First-principles data

| Crystal | Space group | System | Theory | Remark | Result | expt. |
|---|---|---|---|---|---|---|
| IrRb₄O₄ | #12 | - | r2SCAN meta-GGA | - | largest spin moment on one atom 1.361 μB | - |
| Mn₂Sr₂OS₂F₂ | #139 | - | r2SCAN+rVV10 | - | largest spin moment on one atom 4.091 μB | - |
| CuAgAsO₄ | #82 | shear strain of +4.5% between the [100] and [001] directions | PBEsol+SOC | - | largest spin moment on one atom 0.530 μB; largest orbital moment on one atom, in size 0.111 μB | - |
| SrMoF6 | P312 | +1.6% biaxial strain in the (11-20) plane, other dimensions held | HSE06 hybrid DFT | - | largest spin moment on one atom 1.272 μB | - |
| cubic cesium sodium iron chloride | - | shear strain of +0.75% between the [001] and [110] directions | B1WC | - | largest spin moment on one atom 4.025 μB; energy relative to the unstrained cell 0.096 meV/atom; shear stress 0.088 GPa | unstrained Cs2NaFeCl6 (Fm-3m): ordered moment = 3.4 μB (for Fe, 1.5 K, neutron powder diffraction) |
| ilmenite-type sodium manganese trichloride | - | +3% (11-20) biaxial strain, out-of-plane dimension fixed | optB86b-vdW | - | largest spin moment on one atom 4.450 μB | - |
| defect chalcopyrite manganese thiogallate | - | (001) biaxial strain, ε = -1.5% | HSE06 hybrid DFT | - | largest spin moment on one atom 4.465 μB; energy relative to the unstrained cell 1.597 meV/atom; mean in-plane stress, positive in tension -0.777 GPa | - |
| ScSbNi₂O₆ | #146 | - | optB86b-vdW | not the ground state | largest spin moment on one atom 1.554 μB | ordered moment = 1.72 μB (for Ni, 4 K, neutron powder diffraction) |